DFT results

formula & space group & system & experiment & theory & remark & result \\
\hline
the reaction SiCl3N(CH3)2* → N(CH3)2* + SiCl3* on Si-terminated IrSi(011) (axes b < a < c) & - & - & - & rev-vdW-DF2 & not checked against measurements & Δ$_r$E for separately adsorbed species -1.03 eV \\
the reaction cyclo[C(CCH)CCHCHCHCH]* → cyclo[CCCHCHCHCH]* + CHC* on Ru(10-15) & - & - & - & harmonic transition-state theory on r2SCAN+rVV10//rev-vdW-DF2 & the same calculation in rev-vdW-DF2 missed its lab check on barriers & log10 of the forward rate coefficient in s⁻¹ at 200 °C -0.7; log10 of the forward rate coefficient in s⁻¹ at 300 °C 1.8; log10 of the forward rate coefficient in s⁻¹ at 400 °C 3.5; log10 k$_b$ (s⁻¹ per site, unit coverages) at 300 °C 0.7 \\
monoclinic Nb$_6$C$_5$ & - & r2SCAN structure, axes c < a < b & - & HSE06 + Boltzmann transport with a constant mean free path & the same calculation in r2SCAN missed its lab check & ordinary ⟨R$_H$⟩ (295 K, B → 0, orientation average) -2.94 ×10⁻¹⁰ m³/C \\
alpha-Al2O3 & R-3c & interstitial Ir, net spin 0 μB at charge +1 and 1 μB at charge 0 & - & DD-r2SCAN & one charge is never the lowest (negative U) & generalized coordinate change ΔQ, charge states +1/0 4.89 amu^½ Å; maximum displacement of any atom between the q = +1 and q = 0 geometries 0.31 Å \\
bare molybdenum(110) & - & 3-hexyne adsorbed, 1.12 nm² cell & - & transition-state theory on rev-vdW-DF2//r2SCAN+rVV10 & this method missed its lab check on desorption & activation energy for molecular desorption from the Arrhenius equation at 250 °C 4.13 eV; log10 of the rate constant for non-dissociative desorption in s⁻¹ at 150 °C -30.3; log10 of the rate constant for non-dissociative desorption in s⁻¹ at 250 °C -20.9; log10 of the rate constant for non-dissociative desorption in s⁻¹ at 350 °C -14.5; log10 of the rate constant for non-dissociative desorption in s⁻¹ at 450 °C -10.0 \\
gaseous CuCl(OH)⁺ & - & cation of: chloro(hydroxo)copper & - & ωB97M-V//ωB97X-D3(BJ) & a ground state's spin is unsure & spin multiplicity of the ground state 3 \\
YAu$_2$ & I4/mmm & - & - & r2SCAN & not checked against measurements & (ρ₀λ)_a, constant mean free path 17.2 ×10⁻¹⁶ Ω m²; ρ₀λ product along c (constant mean free path approximation) 13.8 ×10⁻¹⁶ Ω m²; orientation-averaged ρ₀λ figure of merit in the constant-mean-free-path approximation 15.9 ×10⁻¹⁶ Ω m² \\
α-cristobalite SiO$_2$(101) surface with 4.9 single silanol groups per nm² & - & band of the Si-O stretch of OH bonded to Si (mixed with the motion of the slab's own bonds; the higher in wavenumber of 2 such; one mode per cell) at the reacting site after the step Hf-O-H* + ZrCl4 → Hf-O-ZrCl3* + HCl (earlier: HfCl4 binds at O-H and loses Cl as HCl, then H2O replaces the grafted group's Cl with OH, releasing HCl (three times)), 1.6 nm² cell & - & r2SCAN+rVV10 & not checked against measurements; the product may have lower forms & integrated IR absorption intensity per cell, polarised along the surface normal 15 km/mol \\
AlHF$_2$/Ir(111) & - & - & - & rev-vdW-DF2 & a bond is so stretched that an adsorbate may be little more than its pieces & d$_{min}$(Al–Ir), adsorbate Al to surface Ir 2.50 Å; d$_{min}$(H–Ir), adsorbate H to surface Ir 1.62 Å; d$_{max}$(Al-F) within the adsorbate 1.72 Å \\
MeSO3H adsorbed on bare TiN(100) & - & coverage 0.86 per nm², reacted: split into CH3SO2 (on Ti) and OH (on Ti), 1 S-O bond opened & - & rev-vdW-DF2 & the same calculation in r2SCAN+rVV10 missed its lab check; other products may be lower & energy of reactive adsorption from the gas phase, negative for exothermic adsorption -3.79 eV \\
wurtzite Al$_{0.83}$Sc$_{0.17}$N:O with 6.25% anion-site substitution and 2.08% of cation sites vacant for charge compensation & - & stress-free, one quasi-random Al39Sc8N45O3 cell & - & r2SCAN+rVV10 & - & mean in-plane Born effective charge of O (plane normal to c) -2.30 e; average Born effective charge of O, ∥ c -2.14 e \\
oxygen vacancy in 1:1:2 amorphous In-Ga-Zn oxide (In:Ga:Zn cation ratio) & - & 162-atom sample no. 1 & - & r2SCAN + transition-state theory & a learned potential made the glass; not checked against measurements; corrected for the glass's own relaxation & log10 defect diffusivity (cm²/s), 100 °C, E$_F$ at conduction band minimum, trapping at q = 0 -19.2; log10 defect diffusivity (cm²/s), 200 °C, E$_F$ at conduction band minimum, trapping at q = 0 -15.7; log10 defect diffusivity (cm²/s), 300 °C, E$_F$ at conduction band minimum, trapping at q = 0 -13.4; log10 defect diffusivity (cm²/s), 400 °C, E$_F$ at conduction band minimum, trapping at q = 0 -11.9 \\
gas-phase Al(CH$_3$)$_2$Cl + Zn(C$_2$H$_5$)$_2$ ligand-exchange product complex before dissociation into Al(C$_2$H$_5$)(CH$_3$)$_2$ and Zn(C$_2$H$_5$)Cl & - & singlet & - & ωB97X-D3(BJ) & - & entropy change from the isolated reactants at 298 K and 1 bar -183.5 J/(mol K); length of the extra carbon-zinc bond connecting the two reaction partners 2.12 Å; Mayer bond order for the additional inter-reactant C-Zn bond 0.60; net Hirshfeld charge on the first reactant moiety -0.05 e \\
C at the coherently matched interface of an h-BN bilayer with Cu(111) & - & one solute atom per 0.66 nm², matched at 1:1 surface cells, rotated by 0°, BN strained by 0.7% and 0.7% & - & rev-vdW-DF2 & not checked against measurements; an idealized interface, with no sites tried inside the BN & segregation energy at the most stable site, relative to an interstitial site in bulk Cu (negative = favorable segregation) -0.21 eV \\
reactant complex of the gas-phase abstraction WH2Cp2 + CH3 → WHCp2 + CH4 & - & doublet & - & ωB97M-V//ωB97X-D3(BJ) & not checked against measurements; strong spin-orbit coupling is left out & enthalpy relative to the separated reactants at 298 K -5.8 kJ/mol \\
regular near-interface Si-Si bond in SiO$_2$/Si(001) after O addition (model 3) & - & 1.6 Å into the Si from interface 1 & - & HSE06 & one site in one model; the defect moves or rebonds away from this site; not checked against measurements & O binding energy at fixed charge state q = +2 (free-atom reference, positive = bound) 7.23 eV \\
unsupported 6-cation-layer HfO$_2$ (100) slab cleaved from the antipolar Pbca phase & - & indexed on a 10.0 × 5.2 × 5.0 Å cell, with 1 NH3 taken up on each face per 26 Å² cell & - & PBEsol on r2SCAN+rVV10 geometries & not checked against measurements & surface energy per unit area (mean of both faces, relative to the crystal and free NH3 at 0 K) 1.0 J/m2; formation energy relative to monoclinic P21/c bulk and gas-phase NH$_3$ at 0 K 310.3 meV per cation; bulk energy difference ΔE, parent phase minus monoclinic (P21/c) phase 42.3 meV per cation; reaction energy per NH$_3$ taken up by the bare film (negative if exothermic) -1.590 eV \\
MoCl$_4$···CH$_3$CH(CH$_3$)OH reactant complex on the gas-phase protonolysis pathway to Mo(CH$_3$CH(CH$_3$)O)Cl$_3$ + HCl & - & triplet & - & PBE0-D3(BJ)//ωB97X-D3(BJ) & not checked against measurements & enthalpy relative to the separated reactants at 298 K -78.4 kJ/mol \\
gas-phase dissociation PH(tBu) → P(tBu) + H & - & - & - & ωB97M-V//ωB97X-D3(BJ) & not checked against measurements & bond dissociation energy D_0 3.28 eV \\
amorphous Ga-Zn-O with Ga:Zn = 2:1 & - & O atom (bonded to 2 Ga and 1 Zn; 2.53 Å from the defect) at an O vacancy holding two H (charge +2; as one H on metal and a hydroxyl; the missing O was bonded to 3 Ga; nearest metals Ga at 1.6 Å, Ga at 2.0 Å, Ga at 2.3 Å, Zn at 3.1 Å and Ga at 3.2 Å) & - & HSE06 on r2SCAN geometries & such values missed their lab check; a learned potential made the glass & C_Q(¹⁷O) 5.85 MHz \\
titanium aluminum carbide 312 MAX phase & - & - & a = 3.079, c = 18.589 Å (polycrystal, Rietveld refinement) & r2SCAN & - & length of lattice vector a 3.069 Å; lattice parameter c 18.634 Å \\
AlN (aluminum nitride) & - & point defect Cl$_{N}$, charge +2 & - & r2SCAN & - & on-site force constant of Cl along the softest direction 9.8 eV/Å²; intermediate principal value of the onsite force-constant tensor Φ$_{ii}$ of the chlorine atom 11.9 eV/Å²; on-site force constant of Cl along the stiffest direction 11.9 eV/Å² \\
wurtzite AlN with 8.33% In on the cation sublattice & - & (0001) film at +1% biaxial strain, one quasi-random Al44In4N48 cell, uniform polarization reversal through the layered hexagonal structure & - & r2SCAN & not checked against measurements & polarization reversal barrier 402.6 meV per formula unit; reaction energy of polarization switching, E$_{final}$ − E$_{initial}$, without dopant rearrangement 0.1 meV per formula unit; spontaneous polarisation along c, taken as half the switched charge 127.7 μC cm⁻² \\
LaPdSb & P63/mmc & r2SCAN structure & - & r2SCAN + SOC & without dispersion, so weakly bound layers or chains may lie too far apart & ballistic conductance per unit area across the (0001) plane 0.0292 ×10¹⁵ S/m²; ballistic conductance per unit area across the (10$\bar{1}$0) plane 0.0584 ×10¹⁵ S/m²; ballistic conductance per unit area across the (11$\bar{2}$0) plane 0.0584 ×10¹⁵ S/m²; ballistic conductance per unit area across the (10$\bar{1}$1) plane 0.0543 ×10¹⁵ S/m² \\
ligand substitution reaction [Ga(H$_2$O)$_6$]³⁺ + NH$_2$OH → [Ga(NH$_2$OH)(H$_2$O)$_5$]³⁺ + H$_2$O in water & - & ligand, in any protonation state: hydroxylamine & - & ωB97M-V/SMD//B3LYP-D4 with no outer waters & this method missed its lab check; the method's mean absolute error on like measurements is 8.1 log units & binding constant expressed as log10 K at 25 °C 5.6; standard reaction free energy ΔG° at 25 °C -31.7 kJ/mol \\
beta-silicon nitride & - & point defect Au$_{i}$, in its lowest form at each charge & - & HSE06 & not checked against measurements & ΔE$_f$ (q = -1, E$_F$ = E$_{VBM}$) at a hydrostatic volume change ΔV/V$_0$ = -1.5% 123 meV; ΔE$_f$ (q = -1, E$_F$ = E$_{VBM}$) at a hydrostatic volume change ΔV/V$_0$ = +1.5% -121 meV; strain-induced shift in formation energy under -2% in-plane biaxial strain on (001), q = -1, E$_F$ = E$_{VBM}$ 302 meV; strain-induced shift in formation energy under +2% in-plane biaxial strain on (001), q = -1, E$_F$ = E$_{VBM}$ -275 meV; strain-induced shift in formation energy for charge state q = -1 with E$_F$ at the valence band maximum, uniaxial stress along [100], ε = -1% 30 meV; strain-induced shift in formation energy for charge state q = -1 with E$_F$ at the valence band maximum, uniaxial stress along [100], ε = +1% -55 meV \\
gas-phase dissociative ionization e⁻ + Si(OMe)3(OiPr) → Si(OMe)2(OiPr)⁺ + OCH3 + 2 e⁻ & - & - & - & r2SCAN-D4//ωB97X-D3(BJ) & not checked against measurements & E$_{th}$ (thermochemical, 0 K) 10.99 eV \\
Si substituting for Ti at the coincidence interface of C54 TiSi2(001) with bcc Ta(110) & - & substituting on the most compressed Ti site, one antisite atom per 1.18 nm², matched at 6:15 surface cells, rotated by 10.7°, Ta strained by 1.6% and 0.2%, with a the shortest axis and c the longest & - & r2SCAN & not checked against measurements; an idealized interface, with no sites tried inside the Ta & impurity segregation energy with respect to a substitutional lattice site in bulk TiSi$_2$ (negative if bound) -1.45 eV \\
amorphous In-Zn-O with In:Zn = 5:1 & - & In atom (bonded to 5 O; 3.30 Å from the defect) at an O vacancy holding two H (charge +2; as one H on metal and a hydroxyl; the missing O was bonded to 3 In; nearest metals In at 2.1 Å, In at 2.1 Å, In at 2.3 Å, In at 3.4 Å and In at 3.6 Å) & - & HSE06 on r2SCAN geometries & such values missed their lab check, which had only other elements; a learned potential made the glass; includes a lasting rearrangement of the glass & ¹¹⁵In NQCC (C_Q) 374 MHz \\
the gas-phase dissociation CHF2CHF → CHF2CF + H & - & parent molecule: 1,2,2-trifluoroethyl radical & - & B2GP-PLYP-D3(BJ)//ωB97X-D3(BJ) & not checked against measurements & bond dissociation energy D_0 4.14 eV \\
α-cobalt & - & vacancy-assisted diffusion of substitutional Ge on Co sites, path: the lowest for long-range travel & - & PBEsol & - & activation energy for migration 1.13 eV \\
amorphous Ga-Zn oxide (Ga:Zn = 5:1) & - & Ga atom (bonded to 4 O; 3.95 Å from the defect) at interstitial H (charge -1; as a hydroxyl; nearest metals Ga at 2.3 Å, Zn at 2.4 Å, Ga at 2.5 Å, Ga at 2.6 Å and Ga at 2.7 Å) & - & r2SCAN & not checked against measurements; a learned potential made the glass; metals trap two of the electrons, and in HSE06 such forms are almost never as stable as charge +1; includes a lasting rearrangement of the glass; without the cell's charged background, about 0.2 eV higher per unit of positive charge; with the core hole its sign may differ & initial-state Ga 1s core-level shift (CLS) from the mean Ga binding energy in the defect-free film 0.20 eV; initial-state ΔBE(Ga 1s) vs. the same atom without the defect 0.02 eV \\